Computed values

We ran PBEsol on Mg3Zn3W2N8 in No. 6 and found that its K_0 is 143 GPa.

We ran revTPSS on HfMoO5 in No. 31 and found that its computed E_g (direct) is 0.863 eV.

We ran PET-OMAD-S (machine-learned potential) on ordered Sn0.5Ge0.5Se in No. 160 and found that its ΔH_f is -0.34 eV per atom.

When Hf2CN in No. 123 is calculated with WC, the mean density of states in a window of roughly ±0.2 eV centred on E_F is 0.221 states/eV per atom and the avg. Fermi velocity v_F is 8.989 10⁵ m/s.

We ran EAM (force field) on Ni7Au in No. 123 (-3% equibiaxial strain in (001)) and found that its average volume per atom is 11.3 Å^3/atom.

When AgInAu2Sn in No. 156 (under 6 GPa pressure) is calculated with SevenNet-0 (machine-learned potential), the average volume per atom is 21.0 Å^3/atom.

When a 2D sheet of VGe2As (-0.5% in-plane biaxial strain) is calculated with PBEsol, the mean density of states in a window of roughly ±0.2 eV centred on E_F is 0.393 states/eV per atom, the E_strained − E_unstrained is 0.351 meV per atom and the average in-plane stress (tensile positive) is -0.298 N/m.

When InBN2 in No. 156 is calculated with PBEsol (remark: doubtful: the cell is unstable against strain in DFT), the C11 is 30.81 GPa, the C12 is 330.3 GPa, the C13 is 110.0 GPa, the C33 is 563.4 GPa and the C44 is 48.99 GPa.

We ran PBE on Nb8Cr2Sn3Si3 in No. 42 and found that its largest local magnetic moment (spin contribution) is 2.130 Bohr magnetons.

We ran LDA on Sc2InN3 in No. 71 (-3.6% [100] uniaxial strain, lateral dimensions fixed) and found that its hole conductivity effective mass (directional harmonic mean) is 0.537 m₀, its E_strained − E_unstrained is 21.17 meV per atom and its uniaxial tensile stress (negative in compression) is -17.18 GPa.

When Pb2BiTaO6 in No. 38 (+1% (001) biaxial strain, out-of-plane dimension fixed) is calculated with PBEsol, the m_e* is 0.54 m₀.

When TiGa3N4 in No. 221 is calculated with GFN1-xTB (tight binding), the longitudinal acoustic velocity (polycrystalline average) is 5.798 km s⁻¹, the isotropic aggregate V_S is 3.412 km s⁻¹ and the θ_D^el is 523.4 K.

We ran EAM (force field) on ordered Zr0.5Ti0.5Cu in No. 51 (remark: doubtful: it relaxed to a cell whose proportions differ from the given one's by over 8%) and found that its average volume per atom is 15.5 Å^3/atom.

When PtPdSi2 in No. 26 is calculated with r2SCAN, the distance from Si to its farthest first-shell neighbor is 2.819 Å.

We ran PET-OMat-S (machine-learned potential) on β-iron monoboride in No. 62 (-1.6% equibiaxial strain in (001)) and found that its average volume per atom is 7.8 Å^3/atom. Experimentally, unstrained FeB (Pnma) has a volume of 8.23 Å³/atom (300 K, diffraction).

When Y4InN5 in No. 166 is calculated with PBE, the hole conductivity effective mass (directional harmonic mean) is 0.459 m₀.